Simulation summary

Formula & Space group & System & Functional & Remark & Result & experiment \\
\hline
MoTiSe$_3$Te & No. 11 & -1% strain applied along the [100] axis & rev-vdW-DF2 & doubtful & lattice constant c 12.55 Å & - \\
Ru-Ir-Ni compound RuIrNi & No. 107 & - & PBEsol & doubtful & lattice constant c 10.76 Å & - \\
hexagonal close-packed Y & - & - & PBEsol & doubtful & lattice constant c 5.592 Å & a = 3.65, c = 5.73 Å (hexagonal) \\
ordered Ag$_2$Sb$_{0.5}$As$_{0.5}$ & No. 99 & +1.5% strain applied along the [100] axis & PBE & - & lattice constant c 6.744 Å; ρ 8.487 g/cm^3; average nearest-neighbor distance 2.773 Å; shortest Sb–neighbor distance in the first coordination shell 2.750 Å; longest Sb–X distance (X = first-shell neighbor) 3.021 Å; ⟨ε$_⊥$⟩ -0.580 % & - \\
In6WO12 & R-3 & -1% uniaxial strain along [11-20] & r2SCAN & - & lattice constant c 8.996 Å; ρ 7.531 g/cm^3; average nearest-neighbor distance 2.021 Å; shortest In–neighbor distance in the first coordination shell 2.066 Å; longest In–X distance (X = first-shell neighbor) 2.307 Å; ⟨ε$_⊥$⟩ 0.336 % & unstrained In6WO12 (R-3): a = 9.472, c = 8.939 Å (diffraction) \\
SnSi4C5 & R3m & +2% biaxial strain in the (10-10) plane & LDA & - & lattice constant c 39.73 Å; ρ 4.164 g/cm^3; average nearest-neighbor distance 1.915 Å; shortest Sn–neighbor distance in the first coordination shell 2.060 Å; longest Sn–X distance (X = first-shell neighbor) 2.223 Å; ε$_{zz}$ (z normal to the (10$\bar{1}$0) plane) -0.777 % & - \\
ordered Si$_{0.5}$Ge$_{0.5}$ & No. 187 & -0.8% strain applied along the [11$\bar{2}$0] axis & PBE & - & lattice constant c 13.05 Å; ρ 3.822 g/cm^3; average nearest-neighbor distance 2.414 Å; shortest Si–neighbor distance in the first coordination shell 2.390 Å; longest Si–X distance (X = first-shell neighbor) 2.435 Å; ⟨ε$_⊥$⟩ 0.139 % & - \\
tetragonal PbTiO$_3$ & - & (110) biaxial strain, ε = -0.8% & PBEsol & doubtful & lattice constant c 4.224 Å & unstrained PbTiO3 (P4mm): a = 3.904, c = 4.157 Å (295 K, experimental ambient value quoted from Joseph et al.) \\
wurtzite InSb & - & -1.5% strain applied along the [1$\bar{1}$00] axis & r2SCAN & - & lattice constant c 7.631 Å; ρ 5.611 g/cm^3; average nearest-neighbor distance 2.823 Å; shortest In–neighbor distance in the first coordination shell 2.823 Å; longest In–X distance (X = first-shell neighbor) 2.845 Å; ⟨ε$_⊥$⟩ 0.432 % & InSb (P63mc): a = 4.571, c = 7.522 Å (nanostructure, X-ray diffraction); unstrained InSb (F-43m): density 5.775 g/cm³ (298 K) \\
manganese telluride (MnTe) & No. 194 & (0001) biaxial strain, ε = +1% & PBEsol & doubtful & lattice constant c 6.139 Å; longest Mn–X distance (X = first-shell neighbor) 3.070 Å & unstrained MnTe (NiAs type, P63/mmc): a = 4.132, c = 6.712 Å \\
ordered MnZr$_{0.5}$Ti$_{0.5}$O$_3$ & No. 146 & +1% strain applied along the [1$\bar{1}$00] axis & PBEsol & - & lattice constant c 14.11 Å; ρ 5.101 g/cm^3; average nearest-neighbor distance 1.984 Å; shortest Mn–neighbor distance in the first coordination shell 2.044 Å; longest Mn–X distance (X = first-shell neighbor) 2.312 Å; ⟨ε$_⊥$⟩ -0.358 % & - \\
cadmium zinc sulfide (Cd$_2$ZnS$_3$) & No. 119 & +3% strain applied along the [100] axis & r2SCAN & - & lattice constant c 16.97 Å; ρ 4.540 g/cm^3; average nearest-neighbor distance 2.455 Å; shortest Cd–neighbor distance in the first coordination shell 2.537 Å; longest Cd–X distance (X = first-shell neighbor) 2.544 Å; ⟨ε$_⊥$⟩ -1.019 % & - \\